inverse perovskite Sc3InC was studied in DFT-LDA, where its volume equals 17.7 A^3/atom. Within DFT (PBE), LiGa [Fd-3m, cubic] ((001)-plane biaxial strain: -3%) is found to have a volume of 15.1 A^3/atom. As measured, unstrained LiGa (Fd-3m) has a volume of 14.54 Å³/atom (diffraction). Within r2SCAN meta-GGA, Y2C [R-3m, rhombohedral] ((0001)-plane biaxial strain: +4.5%) is found to have a volume of 24.8 A^3/atom. Experimentally, unstrained Y2C (R-3m) has a volume of 22.71 Å³/atom (diffraction). RuO2 [P42/mnm] (-1% uniaxial strain along [001]) was studied in SevenNet-l3i5 (machine-learned potential), where its volume equals 10.8 A^3/atom. When unstrained RuO2 (P42/mnm) is measured, the volume is 10.46 Å³/atom (diffraction). Within PET-MAD-S 1.6 (machine-learned potential), InAl2BN4 [P-42m, tetragonal] (under uniaxial strain of -1% in the [001] direction) is found to have a volume of 10.2 A^3/atom. BiH3 [Pm-3m, cubic] was studied in PET-OMat-S (machine-learned potential), where its volume equals 18.8 A^3/atom. Within DFT (PBEsol), hexagonal La2O3 [P-3m1, trigonal] (under uniaxial strain of -1.2% in the [0001] direction) is found to have a volume of 15.9 A^3/atom. In the lab, unstrained La2O3 (Ia-3) shows a volume of 18.62 Å³/atom (diffraction). Within vdW-DF-C09, KYSe2 [R-3m, rhombohedral] is found to have a volume of 28.1 A^3/atom. anatase TiO2 [I4_1/amd, tetragonal] was studied in revTPSS, where its volume equals 11.6 A^3/atom. Experiment gives it a volume of 11.36 Å³/atom (diffraction). NiAs-type NiS (15 GPa) was studied in DFT (PBE), where its volume equals 12.2 A^3/atom. Experimentally, NiS (P63/mmc) at ambient pressure has a volume of 13.60 Å³/atom (diffraction). vacancy-ordered double perovskite Rb2SnCl6 [Fm-3m] was studied in DFT (PBEsol), where its volume equals 28.5 A^3/atom. When it is measured, the volume is 28.94 Å³/atom (diffraction). ceria (CeO2) [Fm-3m, cubic] (5 GPa) was studied in r2SCAN meta-GGA, where its volume equals 13.1 A^3/atom. As measured, CeO2 (Fm-3m) at ambient pressure has a volume of 13.19 Å³/atom (295 K, diffraction). LiGaAs [P6_3/mmc, hexagonal] was studied in PET-OMAD-S (machine-learned potential), where its volume equals 16.8 A^3/atom. Within DFT-LDA, GaBP2 [P3m1, trigonal] (1.5 GPa) is found to have a volume of 15.1 A^3/atom. Within PET-OMat-S (machine-learned potential), sinoite (Si2N2O) is found to have a volume of 12.2 A^3/atom. In the lab, it shows a volume of 11.82 Å³/atom (diffraction). stishovite (SiO2) [P4_2/mnm, tetragonal] was studied in DFT (PBE), where its volume equals 8.0 A^3/atom. In experiments on SiO2 (P42/mnm), the volume is 7.77 Å³/atom (diffraction). CaC2-I [I4/mmm] (-3% uniaxial strain along [110]) was studied in PBEsol+D3, where its volume equals 15.0 A^3/atom. Experimentally, unstrained CaC2 (P-1) has a volume of 16.32 Å³/atom (diffraction). AgAl3 [Cmmm, orthorhombic] was studied in DFT (PBEsol), where its volume equals 16.3 A^3/atom. Rb2ClF [P4/mmm, tetragonal] was studied in PBEsol+D3, where its volume equals 29.4 A^3/atom. Within DFT-LDA, CdZnS2 [P3m1] is found to have a volume of 21.0 A^3/atom. ordered ZnS0.5Te0.5 [R3m, rhombohedral] was studied in DFT (PBE), where its volume equals 24.8 A^3/atom. CoGe [Pm-3m, cubic] was studied in DFT-LDA, where its volume equals 11.6 A^3/atom. Within DFT (PBEsol), bromellite (BeO) is found to have a volume of 6.9 A^3/atom. Experimentally, BeO (P63mc) has a volume of 6.90 Å³/atom (diffraction). TaWC2 [P-6m2] was studied in BLYP, where its volume equals 11.4 A^3/atom.